Calculated properties

compound & space group & case & method & computed min. direct gap [eV] & expt. \\
\hline
FeSi-type osmium monosilicide & - & - & GW (G₀W₀@PBE) & 0.884 & band gap 0.34 eV (cubic FeSi type, 300 K) \\
ScNbO4 & Cmmm & +3% uniaxial strain along [010] & GGA-PBE & 2.248 & unstrained ScNbO4 (monoclinic wolframite-type, P2/c): band gap 4.8 eV (powder, UV-vis diffuse reflectance) \\
WMoS2Se2 & Pm & -1.5% biaxial strain in the (001) plane & r²SCAN & 1.232 & WMoS2Se2 (alloy, P63/mmc): optical gap 1.74 eV (nanostructure, UV-Vis absorbance) \\
In2AlP2As & P3m1, No. 156 & - & PBE+D3 & 0.485 & - \\